HSE predicts that InTaO4 (Cmcm, #63) (-0.8% biaxial strain parallel to (001)) has a volume of 14.8 Å³/atom. As measured, unstrained InTaO4 (P2/c) has a volume of 11.98 Å³/atom (diffraction).
HSE06+D3(BJ) gives C3H5NTe2 (P-1) a computed band gap of 2.67 eV.
optB88-vdW gives 2H-TaS2 a density of states within about 0.2 eV of the Fermi level of 0.815 states/eV per atom.
r²SCAN predicts that Li2CuTaS4 (Pc) has a density of 3.885 g/cm³, a mean distance to the nearest neighbour of 2.327 Å, a lattice constant a of 6.338 Å, a lattice constant b of 6.663 Å, a lattice constant c of 10.05 Å and a β of the conventional cell of 128.8 °.
r²SCAN predicts that HfZr2N (Immm, #71) ((001)-plane biaxial strain: +1.5%, cell clamped out of plane) has a mean distance to the nearest neighbour of 2.250 Å, a shortest distance from Zr to its first shell of neighbours of 2.283 Å and a longest distance from Zr to its first shell of neighbours of 2.283 Å.
r2SCAN+D3(BJ) predicts that C5H6N2O5 (P-1, #2) ((001)-plane biaxial strain: +2.4%, cell clamped out of plane) has a hole mass (harmonic mean over directions) of 2.318 m_e, an energy relative to the unstrained cell of 1.489 meV/atom and a mean in-plane stress, positive in tension of 1.042 GPa.
SevenNet-0 (machine-learned potential) predicts that CuAgSi4As6 (Cm, #8) has a formation energy of -0.04 eV/atom.
BEEF-vdW gives RuCo4NiPt2 (R-3m, #166) (remark: doubtful: it includes the strain energy of another functional's geometry) a formation energy of 0.15 eV/atom.
r²SCAN gives Ta5VCoSb (Pmm2) a longitudinal speed of sound in a polycrystal of 4.620 km/s, a transverse speed of sound in a polycrystal of 2.387 km/s and an elastic Debye temperature of 310.1 K.
GGA-PBEsol gives Mn3N2 (I4/mmm, #139) (uniaxially strained by +3% along [001]) (remark: not the ground state; doubtful) an energy relative to the unstrained cell of 8.777 meV/atom.
Stillinger-Weber (force field) predicts that ordered Cd0.25Hg0.25Zn0.5S (Pm, #6) (same cell size and shape as CdHgZn2Se4) has a shear modulus (Hill average) of 32.18 GPa, a Young's modulus (Hill average) of 80.29 GPa, a Poisson's ratio (Hill average) of 0.247, a longitudinal speed of sound in a polycrystal of 4.512 km/s, a transverse speed of sound in a polycrystal of 2.614 km/s and an elastic Debye temperature of 294.6 K.
r2SCAN0 predicts that CaIn2SiO6 (Cc, #9) (-2.4% biaxial strain parallel to (001)) has a computed smallest direct gap of 4.989 eV.
OFR2 gives BiNbO4 (Cmc2_1, #36) (uniaxially strained by +1% along [100]) a computed smallest direct gap of 2.876 eV. Experiment gives BiNbO4 (P-1) an optical gap of 3.36 eV (at an unstated temperature, by diffuse reflectance, on a polycrystal).
r²SCAN gives Ti4Mn2Ir4NiPtAl4 (I-42m, #121) (same cell size and shape as Hf4Mn2Ir4NiPtAl4) a density of states within about 0.4 eV of the Fermi level of 0.366 states/eV per atom.
PET-MAD-S 1.6+D3(BJ) (machine-learned potential) gives ordered In0.875Ga0.125Te0.375Se0.625 (P3m1, #156) (pressurized to 3 GPa) a volume of 28.4 Å³/atom.
revTPSS predicts that PbCdS2 (R-3m, #166) (pressurized to 1.5 GPa) has a computed band gap of 0.99 eV.